Calculated properties

Crystal & Space group & System & Functional & Result & measured \\
\hline
MgZnSeS & P1 & -1.2% biaxial strain in the (001) plane & PBEsol & lowest ω$_{opt}$(Γ) (< 0 if imaginary) 49.99 cm⁻¹; mean electronic dielectric constant ε$_{∞}$ 5.896; orientationally averaged refractive index in the long-wavelength limit 2.428 & - \\
Ca$_{2}$SiSe$_{5}$ & Cm & - & SevenNet-l3i5 (machine-learned potential) & lowest ω$_{opt}$(Γ) (< 0 if imaginary) 42.83 cm⁻¹ & - \\
Cu$_{2}$O (copper oxide) & Pn$\bar{3}$m & - & r2SCAN & lowest ω$_{opt}$(Γ) (< 0 if imaginary) 72.06 cm⁻¹ & - \\
Cu$_{2}$Al$_{2}$S$_{2}$TeSe & P1 & - & PBEsol & lowest ω$_{opt}$(Γ) (< 0 if imaginary) 68.35 cm⁻¹ & - \\
Zn$_{6}$Se$_{2}$TeS$_{3}$ & P1 & - & PBEsol & lowest ω$_{opt}$(Γ) (< 0 if imaginary) 56.67 cm⁻¹; mean electronic dielectric constant ε$_{∞}$ 7.107; orientationally averaged refractive index in the long-wavelength limit 2.666 & - \\
Sr$_{2}$SeI$_{2}$ & P$\bar{3}$m1 & - & PET-OMAD-S+D3(BJ) (machine-learned potential) & lowest ω$_{opt}$(Γ) (< 0 if imaginary) 49.50 cm⁻¹ & - \\
TiVGe (titanium vanadium germanide) & I4/mmm & - & SevenNet-0 (machine-learned potential) & lowest ω$_{opt}$(Γ) (< 0 if imaginary) 107.6 cm⁻¹ & - \\
In$_{3}$AlP$_{3}$As & R3m & - & PBEsol & lowest ω$_{opt}$(Γ) (< 0 if imaginary) 38.48 cm⁻¹ & - \\
MgSiO3 post-perovskite & Cmcm & +2% uniaxial strain along [010], other dimensions held & PBEsol & lowest ω$_{opt}$(Γ) (< 0 if imaginary) 184.9 cm⁻¹; mean electronic dielectric constant ε$_{∞}$ 3.443; orientationally averaged refractive index in the long-wavelength limit 1.855 & unstrained MgSiO3 (Pbca): electronic permittivity 2.69 (along b, 60 K, polarised infrared reflectance); unstrained MgSiO3 (amorphous): refractive index 1.5802 (at 589 nm, glass) \\
GaBNAs & P$\bar{6}$m2 & - & r²SCAN+D3(BJ) & lowest ω$_{opt}$(Γ) (< 0 if imaginary) 22.22 cm⁻¹ & - \\
SiCl$_{3}$ & R$\bar{3}$ & - & PET-OMAD-S+D3(BJ) (machine-learned potential) & lowest ω$_{opt}$(Γ) (< 0 if imaginary) 33.10 cm⁻¹ & - \\
L12 Pt3Ti & Pm-3m & - & PET-MAD-S 1.6 (machine-learned potential) & lowest ω$_{opt}$(Γ) (< 0 if imaginary) 103.5 cm⁻¹ & - \\
Lu10CuAu & I4/mmm & -1.2% uniaxial strain along [001] & r2SCAN & lowest ω$_{opt}$(Γ) (< 0 if imaginary) 39.81 cm⁻¹ & - \\
Y$_{2}$Co$_{3}$Al intermetallic & R$\bar{3}$m & - & r2SCAN & lowest ω$_{opt}$(Γ) (< 0 if imaginary) -35.10 cm⁻¹ & - \\
PdCoIn2 & Fm-3m & - & HSE12s & lowest ω$_{opt}$(Γ) (< 0 if imaginary) 114.5 cm⁻¹ & - \\
SrTiPt$_{2}$Ga intermetallic & I$\bar{4}$m2 & -1.5% equibiaxial strain in (001) & r2SCAN & lowest ω$_{opt}$(Γ) (< 0 if imaginary) 94.68 cm⁻¹ & - \\
Ba$_{4}$Si$_{3}$O$_{10}$ & I4/mmm & - & PBEsol & lowest ω$_{opt}$(Γ) (< 0 if imaginary) -103.4 cm⁻¹ & - \\
Hg$_{6}$S$_{5}$Se & C2/m & - & PBEsol & lowest ω$_{opt}$(Γ) (< 0 if imaginary) -116.5 cm⁻¹ & - \\
Li$_{3}$TaSe$_{2}$Te$_{2}$ & Cmm2 & +1.5% strain along [010], no Poisson relaxation & r2SCAN & lowest ω$_{opt}$(Γ) (< 0 if imaginary) 40.88 cm⁻¹; mean electronic dielectric constant ε$_{∞}$ 3.597; orientationally averaged refractive index in the long-wavelength limit 1.897 & - \\
Ti$_{2}$V$_{3}$CN$_{4}$ & P$\bar{6}$m2 & - & PET-OMat-S (machine-learned potential) & lowest ω$_{opt}$(Γ) (< 0 if imaginary) 116.3 cm⁻¹ & - \\
InAl3N4 & Pmm2 & - & r2SCAN & lowest ω$_{opt}$(Γ) (< 0 if imaginary) 144.2 cm⁻¹; mean electronic dielectric constant ε$_{∞}$ 4.897; orientationally averaged refractive index in the long-wavelength limit 2.213 & - \\
BaMgHg$_{2}$Al$_{2}$ intermetallic & P$\bar{3}$m1 & - & SevenNet-l3i5 (machine-learned potential) & lowest ω$_{opt}$(Γ) (< 0 if imaginary) 42.25 cm⁻¹ & - \\
ordered Al$_{0.25}$In$_{0.75}$S & Pm$\bar{3}$m & - & PBEsol & lowest ω$_{opt}$(Γ) (< 0 if imaginary) -92.74 cm⁻¹ & - \\
YSc$_{2}$GaO (yttrium scandium gallium oxide) & P4/mmm & - & SevenNet-l3i5 (machine-learned potential) & lowest ω$_{opt}$(Γ) (< 0 if imaginary) 64.57 cm⁻¹ & - \\